crystal & space group & case & functional & remark & volume [Å³/atom] & experiment \\
\hline
Au-In compound AuIn$_{2}$ & #164 & - & rSCAN & - & 23.5 & AuIn2 (Fm-3m): volume = 22.91 Å³/atom (diffraction) \\
hafnium mononitride (HfN) & #194 & +1.6% uniaxial strain parallel to [0001] & r²SCAN & - & 11.6 & unstrained HfN (Fm-3m): volume = 11.53 Å³/atom (diffraction) \\
Pt-Cu compound PtCu$_{2}$ & #139 & - & EAM (force field) & doubtful: it relaxed to a cell whose proportions differ from the given one's by over 8% & 12.2 & - \\
yttrium gold arsenide (YAuAs$_{2}$) & #129 & - & GGA-PBE & - & 20.6 & - \\